DFT results

crystal & space group & system & method & remark & volume [Å³/atom] & experiment \\
\hline
PbSb2O6 & P-31m & +0.75% uniaxial strain along [1-100] & SevenNet-l3i5 (machine-learned potential) & - & 15.3 & unstrained PbSb2O6 (P-31m): volume 14.49 Å³/atom (diffraction) \\
Cu3AsS4 & Amm2 & - & GGA-PBEsol & doubtful: it relaxed to a cell whose proportions differ from the given one's by over 8% & 18.1 & Cu3AsS4 (Pmn21): volume 18.27 Å³/atom (diffraction) \\
Ga7AlS8 & P3m1 & -1% biaxial strain in the (0001) plane & HSE06+D3 & - & 21.7 & - \\
WPd3Cu2 & P4/mmm & +2% isotropic strain within the (001) plane & r²SCAN & - & 14.0 & - \\
Kr & Fm-3m & at p = 8 GPa & DFT-LDA & - & 26.4 & - \\
MgPd5Cd2 & I4/mmm & - & HISS & - & 16.2 & - \\
CoInSn & F-43m & - & LAK & - & 20.4 & - \\
β-Cr2N & P-31m & - & r²SCAN & - & 9.6 & volume 9.97 Å³/atom (diffraction) \\
Co2AuAl4 & Imm2 & - & MACE-MPA-0 (machine-learned potential) & doubtful: it relaxed to a cell whose proportions differ from the given one's by over 8% & 13.8 & - \\
B1 ScN & - & +1% isotropic strain within the (001) plane & DFT-LDA & - & 11.0 & unstrained ScN (Fm-3m): volume 10.94 Å³/atom (diffraction) \\
Cr2C & Fddd & -4.5% isotropic strain within the (001) plane & MACE-MPA-0 (machine-learned potential) & - & 8.2 & - \\
Ga4AlPN6 & R3 & - & GGA-PBEsol & - & 11.2 & - \\
α-NbO2 & I41/a & - & MACE-MPA-0 (machine-learned potential) & - & 12.2 & volume 11.71 Å³/atom (diffraction) \\
Cu2SnTe3 & Imm2 & at 3 GPa & PET-OMat-S (machine-learned potential) & - & 27.8 & - \\
Sc4CuZnGa2 & R-3m & - & r²SCAN & - & 18.3 & - \\
NaHSe & Ama2 & - & rev-vdW-DF2 & - & 22.6 & - \\
AgAuGa2Se4 & Aem2 & - & GGA-PBEsol & - & 24.6 & - \\
Ta2Ni2GeSi & Pmc21 & - & r2SCAN+rVV10 & - & 13.5 & - \\
YInN2 & C2/m & - & GGA-PBEsol & - & 13.5 & - \\
NiPtCuAl3 & Pmm2 & - & AM05 & - & 15.9 & - \\
nine-layer rhombohedral BaRuO3 & - & - & GGA-PBEsol & - & 13.4 & volume 13.78 Å³/atom (diffraction) \\
BaGa2B2S7 & R32 & - & r²SCAN & - & 28.2 & - \\
HfFeSi & P4/nmm & - & r²SCAN & - & 14.9 & - \\
lonsdaleite Si & - & - & GFN1-xTB (tight binding) & - & 22.0 & Si (Fd-3m): volume 20.02 Å³/atom (diffraction) \\